Simulation summary

| compound | symmetry | system | functional | result | experimental value |
|---|---|---|---|---|---|
| tetragonal VCoHfSi2 | I-4m2 | cell parameters taken from HfCoNiSi2 | DFT (LDA) | density of states at the Fermi energy 0.879 states/eV per atom; spin polarization near the Fermi level -7.12 %; maximum local spin moment 0.568 μ_B | - |
| CaSc2NbO6 | R32 | - | DFT-r2SCAN | density of states at the Fermi energy 0.414 states/eV per atom | - |
| Y2CoTiO6 | Fm-3m | on the lattice of La2CoTiO6 | DFT-PBEsol | density of states at the Fermi energy 0.240 states/eV per atom; spin polarization near the Fermi level 86.65 %; maximum local spin moment 0.813 μ_B | - |
| hexagonal HfN | P6_3mc | - | DFT-PBE | density of states at the Fermi energy 0.733 states/eV per atom; relative energy vs. the P63/mmc polymorph 433.1 meV/atom | - |
| cubic RuSi2 | Fm-3m | cell parameters taken from CoSi2 | DFT-r2SCAN | density of states at the Fermi energy 0.633 states/eV per atom | - |
| cubic CuNi | Pm-3m | - | DFT-PBE | density of states at the Fermi energy 1.479 states/eV per atom; average vF 1.878 10⁵ m/s; maximum local spin moment 0.081 μ_B | - |
| cubic TbAs | Fm-3m | under biaxial strain of -0.75% in the (001) plane | DFT-PBEsol | density of states at the Fermi energy 2.580 states/eV per atom; average vF 0.520 10⁵ m/s; spin polarization near the Fermi level -94.94 %; maximum local spin moment 5.806 μ_B; ΔE vs. the undeformed cell 1.997 meV/atom; ⟨σ∥⟩ (tension positive) -1.575 GPa | unstrained TbAs (Fm-3m): ordered moment = 7.7 μB (powder, for Tb, neutron diffraction) |
| trigonal ScBP2 | P3m1 | - | DFT-PBEsol | density of states at the Fermi energy 0.612 states/eV per atom; average vF 2.585 10⁵ m/s | - |